Simulation summary

We ran GGA-PBEsol on a (10$\bar{1}$1) slab of YSi$_{2}$ (ca. 8 Å thick, outermost silicon exchanged for tin) and found that its computed band gap is 0.00 eV.

We ran SCAN on AgSn$_{4}$ in Ccce and found that its computed band gap is 0.00 eV.

We ran HSE06 hybrid DFT on the RuPt (110) surface in P4/nmm (t$_{film}$ = 3.8 Å) and found that its computed band gap is 0.00 eV.

We ran HSE06 hybrid DFT on the (100) surface of Ti2Bi in I4/mmm (4.1 Å film) and found that its computed band gap is 0.00 eV.

When Ru$_{4}$Si$_{3}$Ge$_{3}$ in C222 is calculated with HSE06 hybrid DFT, the computed band gap is 0.84 eV.

We ran HSE06 hybrid DFT on a (100) film of Sr4Sb2N (about 10 Å thick (on the ordered crystal's own axes), with As for the outermost Sb) and found that its computed band gap is 0.00 eV.

When A15 V3Pt in Pm-3n is calculated with vdW-DF-cx, the computed band gap is 0.00 eV. Experimentally, it has a band gap of 0 eV (a metal, no gap).

We ran HSE06 hybrid DFT on ZnCdSi$_{2}$As$_{4}$ in C2 and found that its computed band gap is 1.70 eV.